Computed values

[HSE06] CsCl-type AlRh, under biaxial strain of -2% in the (110) plane: lowest optical phonon at the zone centre (negative if imaginary) = 274.9 cm⁻¹
[r2SCAN] ordered K0.5Na0.5ZnBi (space group #99): energy of formation = -0.30 eV per atom
[SG4] omega-Ti, uniaxial strain ∥ [1-100]: +1.2%: mean Fermi velocity = 2.214 10⁵ m/s, energy relative to the unstrained cell = 0.957 meV/atom, uniaxial stress, positive in tension = 1.973 GPa
[HSE06] strontium titanium fluoride (SrTiF5) (space group #15): volume = 16.7 Å³ per atom
[HSE06] AsCHfTi (space group #186): lowest optical phonon at the zone centre (negative if imaginary) = 89.66 cm⁻¹
[r2SCAN] AlB2-type B2V: calculated band gap = 0.00 eV [experiment: band gap 0 eV (a metal, no gap)]
[PBEsol] C2PSbZr4 (space group #187): lowest optical phonon at the zone centre (negative if imaginary) = 85.98 cm⁻¹, resistivity from phonons at 300 K (in the basal plane) = 55.48 μΩ cm, resistivity from phonons at 300 K (along c) = 191.7 μΩ cm, electron-phonon coupling constant λ = 0.837, electrons' mean free path at 300 K = 2.975 nm
[r2SCAN] HfV3Si2C2 (space group P3m1): volume = 12.2 Å³ per atom
[PBEsol] CCrN2W2 (space group #5), at a pressure of 5 GPa: net moment = 0.10 μB per atom
[HSE06] Ag2Br2KLi2N (space group #166) (remark: doubtful: it includes the strain energy of another functional's geometry): energy of mixing from KLi4NBr2 and KAg4NBr2 in the R-3m structure = 15.71 meV/atom
[r2SCAN+rVV10] monoclinic Cu2S3Si: energy of formation = -0.61 eV per atom
[r2SCAN] TiCo2Ge (space group Fm-3m): volume = 12.2 Å³ per atom
[SevenNet-l3i5 (machine-learned potential)] Cs2IKO (space group #123): elastic constant C44 = 9.86 GPa, Poisson's ratio (Hill average) = 0.280, longitudinal speed of sound in a polycrystal = 2.774 km/s, transverse speed of sound in a polycrystal = 1.532 km/s, elastic Debye temperature = 150.0 K
[PBEsol] calcium cadmium selenide (Ca2CdSe3) (space group #71): mean electron mass = 0.24 electron masses
[PBEsol+SOC] Ru-Al compound Ru2Al3 (space group #139): calculated band gap = 0.00 eV
[HSE06+BSE] O4SiZr (space group #88), using the ZrGeO4 cell parameters: binding energy of the lowest direct exciton = 0.948 eV, energy of the lowest bright exciton = 4.777 eV, refractive index at 589 nm with excitons = 2.074 [experiment: unstrained O4SiZr (zircon, I41/amd): refractive index 1.9 (273 K, average for white light)]
[r2SCAN] Lu-Ga compound Lu2Ga (space group #139), using the Y2Ga cell parameters: density of states within about 0.2 eV of the Fermi level = 0.702 states/eV per atom, mean Fermi velocity = 3.911 10⁵ m/s, Drude plasma energy (mean over directions) = 3.670 eV, Drude plasma energy (in the basal plane) = 4.225 eV, Drude plasma energy (along c) = 2.168 eV, resistivity times mean free path, ρλ (mean over directions) = 18.86 10⁻¹⁶ Ω m²
[HISS] potassium calcium yttrium fluoride (KCaYF6) (space group #174): volume = 13.2 Å³ per atom
[PBEsol] rock-salt MgSe (space group #225) (remark: without LO-TO splitting): top optical phonon = 190 cm⁻¹
[r2SCAN] Sc-Al compound Sc3Al (space group #139): density of states within about 0.2 eV of the Fermi level = 1.016 states/eV per atom, mean Fermi velocity = 1.811 10⁵ m/s, Drude plasma energy (mean over directions) = 2.213 eV, Drude plasma energy (in the basal plane) = 2.200 eV, Drude plasma energy (along c) = 2.239 eV, resistivity times mean free path, ρλ (mean over directions) = 26.56 10⁻¹⁶ Ω m²
[LDA] CdI2-type NiO2, uniaxial strain ∥ [1-100]: +1.6% (remark: doubtful: it relaxed to a cell whose proportions differ from the given one's by over 8%): volume = 9.3 Å³ per atom
[PBEsol] γ-CMo (space group #187), under biaxial strain of +1% in the (0001) plane: lowest optical phonon at the zone centre (negative if imaginary) = 539.2 cm⁻¹
[RPA@r2SCAN] cadmium boride (Cd2B) (space group #164) (remark: doubtful: it includes the strain energy of another functional's geometry): energy of formation = 0.24 eV per atom
[PBEsol] VMo2SiC4 (space group P3m1): energy of formation = 0.28 eV per atom
[PET-OMAD-S (machine-learned potential)] cesium magnesium lead selenide (Cs2MgPbSe4) (space group #121), using the Cs2MgPbTe4 cell parameters: lowest optical phonon at the zone centre (negative if imaginary) = 20.99 cm⁻¹
[HSE06] MoSSe (space group Pnma): calculated band gap = 0.00 eV [experiment: MoSSe (P3m1): band gap 1.96 eV (film, 1 layer, 13 K, scanning tunnelling spectroscopy)]
[r2SCAN] scandium hafnium nitride (ScHfN2) (space group #194): density of states within about 0.2 eV of the Fermi level = 0.284 states/eV per atom, energy relative to the P4/mmm structure = 84.55 meV/atom
[PBEsol] AsB4N2P (space group #160), uniaxial strain ∥ [0001]: -0.5%: calculated band gap = 0.00 eV
[HSE06+D3(BJ)] ordered Zr0.5Ti0.5Se2.5S0.5 (space group #6): calculated band gap = 0.30 eV
[PET-MAD-S 1.6 (machine-learned potential)] AlCV2 MAX phase, uniaxial strain ∥ [11-20]: -1% (remark: without LO-TO splitting): top optical phonon = 709 cm⁻¹
[MACE-MPA-0 (machine-learned potential)] Ca2In2La4OS (space group #139): energy of formation = -1.21 eV per atom
[r2SCAN] aluminum nitride (AlN) (space group #216), at a pressure of 4 GPa: lattice constant a = 4.341 Å, density = 3.329 g/cm³, mean distance to the nearest neighbour = 1.880 Å, shortest distance from N to its first shell of neighbours = 1.880 Å, longest distance from N to its first shell of neighbours = 1.880 Å, change in volume = -1.803 % [experiment: AlN (cph, P63mc) at ambient pressure: density 3.27 g/cm³ (from lattice parameter); AlN (zincblende, F-43m) at ambient pressure: a = 4.38 Å]